Calculated properties

Calculations on GaSF (P3m1) with vdW-DF-cx yield a V/N of 19.5 A^3/atom. With DFT-PBEsol, we obtain for PdAuSn intermetallic (F-43m) a V/N of 20.4 A^3/atom. Calculations on CsRbWF6 (cesium rubidium tungsten fluoride) (P3m1) with OFR2 yield a V/N of 17.3 A^3/atom. Calculations on NiAu3 (P4/mmm) with PET-OMat-S (machine-learned potential) yield a V/N of 16.1 A^3/atom. With PET-OMAD-S (machine-learned potential), we obtain for TiAuIn intermetallic (F-43m) a V/N of 20.3 A^3/atom. Calculations on Sc2Si (scandium silicide) (P4/nmm) with DFT (LDA) yield a V/N of 19.0 A^3/atom. Calculations on WCuPtNi intermetallic (I-4m2) with DFT-PBEsol yield a V/N of 13.0 A^3/atom. Calculations on Hg2STe (P3m1) with CHGNet 0.3.0 (machine-learned potential) (remark: doubtful: it relaxed to a cell whose proportions differ from the given one's by over 8%) yield a V/N of 31.1 A^3/atom. Calculations on VHfCN (I-4m2) with r2SCAN+SOC yield a V/N of 10.6 A^3/atom. Calculations on c-BAs (uniaxial [001] strain of -3%) with HISS yield a V/N of 13.2 A^3/atom. Experiment gives unstrained BAs (F-43m) a volume of 13.63 Å³/atom (diffraction). Calculations on AlSiP (P3m1) (uniaxial [0001] strain of -4.5%) with DFT-r2SCAN yield a V/N of 19.9 A^3/atom. Calculations on Y2NBi (P4/nmm) with rMS-RPBEl yield a V/N of 23.6 A^3/atom. Calculations on Pb4SbSe2Br (I4/mmm) with DFT-PBEsol yield a V/N of 30.3 A^3/atom. With BEEF-vdW, we obtain for MgCdHg3S5 (R3m) (-1.5% biaxial strain in the (10-10) plane) a V/N of 26.2 A^3/atom. With DFT-HSE06, we obtain for half-Heusler ZrIrSb a V/N of 20.9 A^3/atom. Calculations on Mn2N (manganese nitride) (P63/mmc) with MACE-MPA-0 (machine-learned potential) yield a V/N of 9.3 A^3/atom. With DFT-r2SCAN, we obtain for MgLa2N2 (I4/mmm) a V/N of 19.5 A^3/atom. Calculations on Ge2C (I-4m2) with vdW-DF-cx yield a V/N of 15.6 A^3/atom. With HISS, we obtain for Ni3Si (nickel silicide) (Pm-3m) a V/N of 10.2 A^3/atom. Calculations on LiIrS2 (lithium iridium sulfide) (P-3m1) with DFT (LDA) yield a V/N of 15.1 A^3/atom. Calculations on ordered Zn0.75Hg0.25S0.75Te0.25 (Pmm2) with DFT-r2SCAN yield a V/N of 23.1 A^3/atom. With LC-ωPBE, we obtain for Li2Pb2S3 (lithium lead sulfide) (C2/m) a V/N of 22.6 A^3/atom. Calculations on InGa2P2As (I-4m2) (at 6 GPa) with DFT (LDA) yield a V/N of 20.9 A^3/atom. Calculations on InGa3As4 (I-42m) with DFT (LDA) yield a V/N of 23.5 A^3/atom.